r²SCAN run on Al4 Mg1 Pd3 Y2 (P-4m2, #115), platinum replacing palladium (Pt_{Pd}) (8-fold site), 1 in 12 finished: electronic DOS in a window of about ±0.4 eV centered on the Fermi energy = 0.547 states/eV per atom
SG4 run on As1 Sc1 (P63/mmc, #194) finished: electronic DOS in a window of about ±0.4 eV centered on the Fermi energy = 0.192 states/eV per atom
GGA-PBEsol run on Ir1 O12 Sc6 (R-3, #148), neutral oxygen-site vacancy (V_{O}) (3-fold site), 38-atom cell finished: net spin magnetisation per cell = 4 μB, maximum site-projected spin moment = 0.934 μB
GGA-PBEsol run on Sb1 Te1 U1 (P4/nmm, #129) finished: electronic DOS in a window of about ±0.4 eV centered on the Fermi energy = 2.159 states/eV per atom, electron spin polarization in an energy window around E_F = 86.17 %, maximum site-projected spin moment = 2.298 μB; vs experiment: ordered moment 1.93 μB (tetragonal P4/nmm, single crystal, for U, magnetization)
r²SCAN+D3(BJ) run on orthorhombic SiS2 (Ibam), I substituting for S, 1 in 24 finished: energy of substitution = 2.28 eV
TASK run on Al6P3AsSb2 (P3m1), Si substituting for Al (site 4 of 6), 1 in 18 (remark: doubtful) finished: net spin magnetisation per cell = 0.351 μB, maximum site-projected spin moment = 0.016 μB
r²SCAN run on As1 In2 N1 (P1, #1), neutral arsenic-site vacancy (V_{As}) (site 1 of 3), 24-atom cell finished: average outward relaxation of the first-neighbor shell around the defect = -0.122 Å, max. displacement of host atoms = 0.491 Å
r²SCAN+SOC run on Ag2 Au2 Mg3 (R-3m, #166), (10-11) surface, 11.7 Å film (remark: doubtful: it includes the strain energy of another functional's geometry) finished: specific surface energy = 1.15 J/m^2